Computed values

- Hg1 Mg1 Te2 (P3m1): SG4 cell volume per atom 33.9 Å³ per atom
- Al6 As1 P5 (P3m1): BEEF-vdW electron effective mass 0.35 m_e
- In1 La1 Se2 (Pmn21): TASK m_h* (harmonic average over directions) 0.350 m_e
- Cd3 Mg1 O4 (Cmmm): HSE06 hybrid DFT (remark: doubtful: it includes the strain energy of another functional's geometry) ΔH_f -1.44 eV/atom
- Ge1 N8 Si5 (F-43m), +0.8% [111] uniaxial strain: r2SCAN meta-GGA computed E_g^dir 4.075 eV
- Hg3 Te4 Zn1 (R3m): optB88-vdW cell volume per atom 35.7 Å³ per atom
- Ca1 Cl2 N2 (C2/m), +0.8% isotropic strain within the (001) plane: r2SCAN+D3(BJ) (remark: without LO-TO splitting) highest optical phonon frequency at Γ 2410 cm⁻¹
- Al3 In1 Ti2 (Cmmm): DFT-LDA mean density of states in a window of roughly ±0.2 eV centred on E_F 0.452 states/eV per atom
- C1 Si3 Sn2 (Imm2): PET-OMAD-S (machine-learned potential) Voigt–Reuss–Hill shear modulus 30.50 GPa, VRH Young's modulus 81.74 GPa, Poisson's ratio (Hill) 0.340, Vickers hardness (empirical model) 4.605 GPa, longitudinal wave velocity of the polycrystalline aggregate 5.267 km s⁻¹, polycrystalline transverse sound velocity 2.592 km s⁻¹
- CuCNS (P63mc), +1% biaxial strain in the (10-10) plane, other dimensions held: r2SCAN+D3(BJ)-ATM computed E_gap 2.21 eV; vs observed: unstrained CuCNS (P63mc): band gap = 3.6 eV
- Al4 As3 Ga1 P2 (I-4m2), +1.5% [110] uniaxial strain: r2SCAN meta-GGA lattice constant a 3.975 Å, lattice constant c 27.84 Å, crystal density 3.507 g/cm^3, mean nearest-neighbour distance 2.420 Å, shortest Ga–X distance (X in the first shell) 2.395 Å, distance from Ga to its farthest first-shell neighbor 2.395 Å
- C2 P1 Zr3 (P63/mmc): GGA-PBEsol stiffness matrix element C33 373.4 GPa, stiffness matrix element C44 166.0 GPa, Poisson's ratio (Hill) 0.228, longitudinal wave velocity of the polycrystalline aggregate 7.741 km s⁻¹, polycrystalline transverse sound velocity 4.594 km s⁻¹, Debye temperature from elastic wave velocities 621.7 K